r2SCAN meta-GGA run on Ir1 Pt1 Sc2 in P4/mmm finished: net magnetization = 0.00 μB/atom
r2SCAN meta-GGA run on Co1 Hf1 Ni1 Si2 Ta1 in R3m finished: net magnetization = 0.00 μB/atom
r²SCAN+rVV10 run on ZnSnAs2 in P-42c finished: net magnetization = 0.00 μB/atom
r2SCAN meta-GGA run on LaLu(BO3)2 in P-1 finished: net magnetization = 0.00 μB/atom
r²SCAN+U run on Ag3 Bi2 Na1 Ni4 O24 V6 in I2₁2₁2₁ (remark: the magnetic order is undecided) finished: net magnetization = 0.00 μB/atom
r²SCAN+rVV10 run on NaLiGa6Sn2P8 in P3m1 finished: net magnetization = 0.00 μB/atom
r2SCAN meta-GGA run on Cs5 K1 O7 Ti2 in Pc finished: net magnetization = 0.00 μB/atom
r²SCAN+U run on Cr12 O19 in R3̄ finished: net magnetization = 0.00 μB/atom
r2SCAN meta-GGA run on Ti4P3S in P-3m1 finished: net magnetization = 0.00 μB/atom
r2SCAN meta-GGA run on Bi2 Hf4 Nb1 Os1 in I4/mcm finished: net magnetization = 0.00 μB/atom
r2SCAN meta-GGA run on As3 Ca5 in P6₃/mcm (remark: the magnetic order is undecided) finished: net magnetization = 0.12 μB/atom
r²SCAN+U run on AlCr12Rh7O48 in P1 finished: net magnetization = 0.00 μB/atom
r²SCAN+rVV10 run on Au1 Sb1 Te1 in C2/m finished: net magnetization = 0.00 μB/atom
r²SCAN+rVV10 run on B4 Ga1 N4 in P6̄m2 finished: net magnetization = 0.00 μB/atom
r2SCAN meta-GGA run on AgHgGaTe3 in Cm finished: net magnetization = 0.00 μB/atom
r2SCAN meta-GGA run on Be2 Fe1 in Fd3̄m finished: net magnetization = 0.71 μB/atom; vs experiment: Be2 Fe1 (P63/mmc): net moment 0.647 μB/atom (at 5 K, by magnetisation measurements)
r2SCAN meta-GGA run on Co14 Fe1 Ge1 in P4/mmm finished: net magnetization = 1.73 μB/atom
r²SCAN+D4 run on C1 Hf2 I2 in P3̄m1 finished: net magnetization = 0.00 μB/atom
r2SCAN meta-GGA run on F3 N1 O2 Ti3 in Cmmm finished: net magnetization = 0.00 μB/atom
r²SCAN+U run on Mg2 Ni3 O8 in R3̄m finished: net magnetization = 0.00 μB/atom
vdW-DF-cx run on Ir3Te8 in P2/m finished: net magnetization = 0.00 μB/atom
r2SCAN meta-GGA run on Ca1 O4 Sb2 in P4₂/mbc finished: net magnetization = 0.00 μB/atom
HSEsol run on O4 V1 W1 in P2/c finished: net magnetization = 0.00 μB/atom
r2SCAN meta-GGA run on Cd2Si3Se7S in Cm finished: net magnetization = 0.00 μB/atom
r²SCAN+rVV10 run on Ba2 Ge1 Te1 in Cmcm finished: net magnetization = 0.00 μB/atom
r2SCAN meta-GGA run on Heusler Ru₂TiAl finished: net magnetization = 0.00 μB/atom
r2SCAN meta-GGA run on titanium monoantimonide (TiSb) in P6₃/mmc finished: net magnetization = 0.00 μB/atom
GGA-PBEsol run on Co1 S2 Zn1 in P4̄m2 finished: net magnetization = 0.00 μB/atom
r2SCAN meta-GGA run on As1 Ga1 Ir1 O3 Sr2 in P4/nmm finished: net magnetization = 0.00 μB/atom
r2SCAN meta-GGA run on As2 Mo5 Si1 in I4/mcm finished: net magnetization = 0.00 μB/atom
r2SCAN meta-GGA run on Sc3BSb in Pm-3m finished: net magnetization = 0.00 μB/atom
r²SCAN+U run on Al1 B2 Fe1 O6 in R32 finished: net magnetization = 0.00 μB/atom